Task: estimate the DFT-PBEsol result for ordered Hg₀.₅Zn₀.₅Te in P4̄m2 (+3% biaxial strain parallel to (001)).
Answer: V/N 31.7 Å³ per atom

Q: What does SevenNet-l3i5 (machine-learned potential) give for CuAgHgI₄ in I4̄?
A: The Hill-averaged shear modulus GH is 5.14 GPa, the isotropic Young's modulus in the Voigt–Reuss–Hill (VRH) scheme is 12.84 GPa, the highest Γ-point phonon frequency of the simulation cell is 132.3 cm^-1, the mixing energy relative to Ag₂HgI₄ and Cu₂HgI₄ in the I4̄2m structure is 3.462 meV/atom, the Voigt-Reuss-Hill Poisson ratio ν_VRH is 0.249 and the longitudinal sound velocity vl (polycrystalline) is 1.669 km s⁻¹.

Q: What does DFT (r2SCAN) give for Rb2NaP in P63/mmc?
A: The formation energy per atom is -0.36 eV per atom.

Task: estimate the DFT-PBEsol result for ordered Cs₀.₅Na₀.₅LiSe in P4mm (remark: without LO-TO splitting).
Answer: highest phonon wavenumber at q = 0 (without LO–TO splitting) 403 cm^-1

Task: estimate the MS2 result for ordered AlAs₀.₅Sb₀.₅ in P4̄m2 (-1.5% axial strain in the [110] direction).
Answer: calculated direct gap Eg,dir 1.086 eV

Task: estimate the hybrid DFT (HSE06) result for CZTS (Cu₂ZnSnS₄) in I4̄2m (+0.75% axial strain in the [100] direction).
Answer: calculated Eg 1.24 eV

Task: estimate the WC result for hafnium oxide (HfO₂) in P4₂/nmc (-1.2% biaxial strain parallel to (100)).
Answer: calculated direct gap Eg,dir 4.624 eV
Measurements on unstrained HfO2 (monoclinic, P21/c) find a smallest direct gap of 5.61 eV (powder, 300 K, diffuse reflectance).

Q: What does DFT (r2SCAN) give for LaNiZnGe in R3m?
A: The V/N is 19.7 Å³ per atom.